DFT results

Compound, Symmetry, Case, lab value, Functional, Remark, Result
TiO2 in the rutile structure, -, "(111) film strained to 25% of the lattice mismatch with RhO2, space group C2/m, ideal rutile axes with a ≤ b", -, r2SCAN+rVV10, not checked against measurements; its symmetry isn't settled, "length of lattice vector a 4.570 Å; unit-cell edge length b 4.570 Å; unit-cell edge length c 2.958 Å; Vf.u. 30.89 Å³; max(abs(α − 90°), abs(β − 90°), abs(γ − 90°)) 0.4 degrees"
rock-salt YS, No. 225, -, a = 5.487 Å (diffraction), DFT-PBEsol, -, length of lattice vector a 5.460 Å